Simulation summary

- SnCSi₆ in R3m: LDA volume 18.3 Å³ per atom
- forsterite (Mg₂SiO₄), 5 GPa: r2SCAN volume 9.9 Å³ per atom [expt.: Mg2SiO4 (Pnma) at ambient pressure: volume 10.37 Å³/atom (diffraction)]
- MoSTe in P-3m1: rev-vdW-DF2 volume 21.4 Å³ per atom
- YSc₄GaN₆ in P4mm, uniaxial strain ε = -1% along [001]: PBEsol energy relative to the unstrained cell 0.828 meV/atom, uniaxial stress, positive in tension -2.126 GPa
- HfPtNi₂Si₄ in Pm: LDA (remark: doubtful: it includes the strain energy of another functional's geometry) formation energy -0.55 eV per atom
- Ti₃Sn in Pm3̄m: PBE density of states within about 0.2 eV of the Fermi level 1.427 states/eV per atom, mean Fermi velocity 1.966 10⁵ m/s
- CoNi3GeSi3 in Pm, +2% biaxial strain in the (010) plane: LDA volume 11.8 Å³ per atom
- K₂Pb₂Si₂O₇ in P3̄: LDA (remark: doubtful: it includes the strain energy of another functional's geometry) formation energy -2.35 eV per atom